Computed values

Crystal; Space group; System; experiment; Method; Result
GeSi5N8; Pm; -; -; PET-OMAD-S+D3(BJ) (machine-learned potential); formation enthalpy -1.15 eV per atom
HfTiSi; F-43m; -; -; DFT-PBE; "density of electronic states g(E) within roughly 0.2 eV on either side of the Fermi level 2.352 states/eV per atom; Fermi-surface average of v_F 1.677 10⁵ m/s; intraband plasma frequency ω_p (isotropic average) 3.492 eV; orientation-averaged ρλ product 8.205 10⁻¹⁶ Ω m²"
MgZn3O4; I-42m; -1.5% biaxial strain in the (100) plane; MgZn3O4 (alloy, P63mc): band gap 3.83 eV (film, optical absorption); HSE06@PBE; calculated direct gap E_g,dir 2.992 eV
Ga5PAs4; I-4m2; -; -; DFT-PBEsol; atomic volume 22.1 Å3/atom